Computed values

Compound; Space group; Case; expt.; Theory; Result
antimony selenide; C2/m, monoclinic; -; Sb2Se3 (orthorhombic, Pnma): density = 5.81 g/cm³; PBE+D3(BJ); "lattice constant a 6.971 Å; lattice constant b 4.024 Å; lattice constant c 9.640 Å; density 6.080 g/cm³; mean distance to the nearest neighbour 2.836 Å; mean distance from Se to its 3 nearest neighbours 2.859 Å"
ordered Cd0.5Zn0.5O; P3m1, trigonal; -; -; r2SCAN meta-GGA; "lattice constant a 3.390 Å; lattice constant c 5.649 Å; density 6.197 g/cm³; mean distance to the nearest neighbour 2.021 Å; shortest distance between two atoms 1.938 Å"
C4 Hf1 Mo1 Si2; P3m1, trigonal; Fe substituting for Mo, 1 in 4; -; GGA-PBE; "lattice constant a 3.234 Å; lattice constant c 10.82 Å; mean distance from the doped site to its 4 nearest neighbours 1.859 Å; change in volume per atom -1.842 %"
Ga5 In1 P6; P3m1, trigonal; Ge substituting for Ga (site 3 of 5), 1 in 15; -; r2SCAN meta-GGA; "lattice constant a 3.902 Å; lattice constant c 19.32 Å; mean distance from the doped site to its 4 nearest neighbours 2.416 Å; change in volume per atom 0.488 %"
C1 Hf1 Mo1 N1; P3m1, trigonal; -; -; r2SCAN meta-GGA; "lattice constant a 2.992 Å; lattice constant c 5.757 Å"
Al3 Cu1; P4/mmm, tetragonal; Sn substituting for Al (next to 12 Al), 1 in 24; -; r2SCAN meta-GGA; "lattice constant a 2.802 Å; lattice constant c 7.582 Å; mean distance from the doped site to its 12 nearest neighbours 2.926 Å; change in volume per atom 2.063 %"
ordered Mg0.5Zn0.5O; P3m1, trigonal; Sb substituting for Mg, under -1% of biaxial strain in the (0001) plane, 25% Sb; -; GGA-PBE; "lattice constant a 3.267 Å; lattice constant c 5.540 Å; mean distance from the doped site to its 4 nearest neighbours 2.260 Å; change in volume per atom 5.310 %"
Ga1 Mn1 Pt1; P63/mmc, hexagonal; -; a = 4.328, c = 5.576 Å (diffraction); GGA-PBEsol; "lattice constant a 4.295 Å; lattice constant c 5.334 Å"
NbCo2; Fd-3m; Au substituting for Co, 1 in 16; -; GGA-PBEsol; "lattice constant a 6.699 Å; mean distance from the doped site to its 6 nearest neighbours 2.466 Å; change in volume per atom 2.815 %"
SnHgSeTe; Pm; under -1.6% of biaxial strain in the (100) plane ({100} on the underlying tetragonal axes); -; rVV10; "lattice constant a 4.419 Å; lattice constant b 4.261 Å; lattice constant c 12.33 Å"
tungsten disulfide; -; 2D form; -; GGA-PBE; "lattice constant a 3.200 Å; lattice constant b 5.726 Å; mean distance to the nearest neighbour 2.428 Å; height between the outermost atoms 3.487 Å; mean distance from S to its 3 nearest neighbours 2.452 Å"
Pd3In2PCl; R3m; S substituting for P, 1 in 4; -; GGA-PBEsol; "lattice constant a 5.715 Å; lattice constant c 13.81 Å; mean distance from the doped site to its 3 nearest neighbours 2.302 Å; change in volume per atom 0.318 %"